Simulation summary

compound & space group & case & theory & remark & result & expt. \\
\hline
ordered In0.25Ga0.75Se & P3m1 & - & PBE+D3(BJ) & - & volume per atom 25.6 Å^3/atom & - \\
RuTa2NbO8 & Cmmm & on the lattice of RuIr2NbO8 & DFT (PBE) & - & computed energy gap 0.00 eV & - \\
SrCo2 & Fd-3m & - & PET-OMat-S (machine-learned potential) & without LO-TO splitting & top zone-centre optical mode 174 cm-1 & - \\
MgCd2ZnTe4 & Pm & at 6 GPa & GLLB-SC & - & hole conductivity effective mass (directional harmonic mean) 0.298 m₀ & - \\
Be2TaVGa2 & P-6m2 & - & MACE-MPA-0 (machine-learned potential) & without LO-TO splitting & top zone-centre optical mode 558 cm-1 & - \\
Tl4Ga4SSe7 & Pm & - & rev-vdW-DF2 & - & lattice constant a 6.853 Å; unit-cell edge length b 3.931 Å; c-axis length 16.32 Å; crystallographic density Dx 6.352 g/cm^3; mean nearest-neighbour distance 2.537 Å; conventional-cell β 90.08 ° & - \\
trigonal Te & P3121 & - & PBE+D3(BJ) & - & G_VRH 23.97 GPa; modulus of elasticity (Hill average) 59.04 GPa; C11 55.12 GPa; C12 12.25 GPa; C13 33.61 GPa; C33 87.35 GPa & shear modulus 16.7 GPa (A8), Young's modulus 41 GPa, C11 34.4 GPa (trigonal, single crystal, 298 K), C12 8.45 GPa (single crystal), C13 25.7 GPa (single crystal), C33 71 GPa (single crystal) \\
AgBeP & P4/nmm & - & DFT (PBE) & - & crystallographic density Dx 5.587 g/cm^3; mean nearest-neighbour distance 2.346 Å; lattice constant a 3.701 Å; c-axis length 6.416 Å; average Ag-site bond length (9 nearest neighbors) 2.879 Å & - \\
SbNb2AsO10 & Pm & - & r2SCAN meta-GGA & - & average As-site bond length (6 nearest neighbors) 1.887 Å & - \\
macedonite (PbTiO3) & - & -1.5% biaxial strain in the (110) plane & DFT (PBEsol) & - & volume per atom 12.3 Å^3/atom & unstrained PbTiO3 (P4mm): volume 12.63 Å³/atom (diffraction) \\
In2AlGaSe6 & R3 & - & r2SCAN meta-GGA & doubtful: it includes the strain energy of another functional's geometry & ΔEf -0.65 eV/atom & - \\
Li2PtGa & F-43m & - & DFT (PBEsol) & - & volume per atom 13.4 Å^3/atom & volume 13.97 Å³/atom (diffraction) \\
Y2Cl3 & C2/m & +3.6% biaxial strain in the (001) plane, other dimensions held & HSE06@PBE & - & computed minimum direct energy gap 1.340 eV & Y2Cl3 (C2/m): optical gap 1.14 eV (at room temperature, from optical reflectance, on a pressed powder) \\
Sr2HfTiO6 & Amm2 & -2.4% uniaxial strain along [100] & DFT (PBEsol) & - & volume per atom 12.8 Å^3/atom & - \\
Re4As6S3 & R3m & - & DFT (PBEsol) & - & volume per atom 18.5 Å^3/atom & - \\
alpha-Ta & - & - & DFT (PBEsol) & - & C44 82.60 GPa; Poisson's ratio (Hill) 0.344; longitudinal acoustic velocity (polycrystalline average) 4.241 km/s; polycrystalline shear wave velocity 2.066 km/s; Debye temperature from elastic constants 265.2 K & C44 82 GPa (bcc), Poisson's ratio 0.342 (bcc, 298 K), longitudinal speed of sound 4.16 km/s, transverse speed of sound 2036 m/s, or 2.036 km/s (293 K), Debye temperature 240 K (calorimetric, limit at 0 K) \\
TiNbO4 & P-4m2 & - & DFT-LDA & - & crystallographic density Dx 5.823 g/cm^3; mean nearest-neighbour distance 1.958 Å; lattice constant a 3.427 Å; c-axis length 4.972 Å; average Ti-site bond length (4 nearest neighbors) 1.959 Å & - \\
Cs2PtI3F3 & Fmm2 & - & r2SCAN meta-GGA & doubtful & effective mass of electrons 0.30 m₀ & - \\
SnWO5 & Cm & +1.5% biaxial strain in the (001) plane & r2SCAN meta-GGA & - & maximum first-shell Sn–neighbour separation r_max 2.148 Å; out-of-plane strain ε⊥ for the (001) orientation -1.111 % & - \\
NaZnO4 & P2/m & -0.75% uniaxial strain along [010] & PET-OMat-S (machine-learned potential) & - & strain energy Es 0.180 meV/atom; σ (uniaxial, tension positive) -0.658 GPa & - \\
MoSe2 & - & two-dimensional crystal, -1% biaxial strain in its plane & GFN1-xTB (tight binding) & - & strain energy Es 1.953 meV/atom; mean in-plane stress (σxx + σyy)/2 (negative in compression) -0.965 N/m & - \\
ordered W0.5Mo0.5 & Cmme & +0.8% biaxial strain in the (001) plane & DFT (PBEsol) & - & lowest optical phonon frequency at Γ (imaginary shown as negative) 105.6 cm-1 & - \\
GeO2 & P6422 & - & DFT (PBE) & - & ΔEf -1.43 eV/atom & GeO2 (hexagonal, P3121): formation enthalpy -551 kJ/mol, or -1.904 eV/atom (298 K) \\
ScBN2 & Amm2 & - & DFT (PBE) & doubtful: it includes the strain energy of another functional's geometry & ΔEf -1.06 eV/atom & - \\
Li2TaNbO6 & I4mm & +0.75% biaxial strain in the (001) plane & DFT (PBEsol) & - & volume per atom 12.4 Å^3/atom & - \\
Al2GeSiO7 & Cm & - & DFT (PBEsol) & doubtful & hole conductivity effective mass (directional harmonic mean) 1.832 m₀ & - \\
MgCdZn2Te4 & Cm & - & DFT-LDA & - & volume per atom 30.2 Å^3/atom & - \\
MnFeTe2 & P-3m1 & -1% biaxial strain in the (0001) plane & r²SCAN+rVV10 & - & density of states within about 0.2 eV of the Fermi energy 0.307 states/eV per atom; spin polarization near the Fermi level 72.32 %; largest local spin magnetic moment μ_spin 3.877 μB & - \\
PbF4 & I4/mmm & - & vdW-DF-cx & - & computed energy gap 1.43 eV & - \\
In3GaSbBi3 & Pmm2 & +1% uniaxial strain along [100] & vdW-DF-C09 & - & density of states within about 0.2 eV of the Fermi energy 0.323 states/eV per atom & - \\
Mg3ZnSi2O8 & R-3m & +1.6% biaxial strain in the (0001) plane & DFT (PBE) & - & effective mass of electrons 0.34 m₀ & - \\
HfSi2N4 & R3m & -3% biaxial strain in the (11-20) plane & HSE06@PBE & - & computed energy gap 3.33 eV & - \\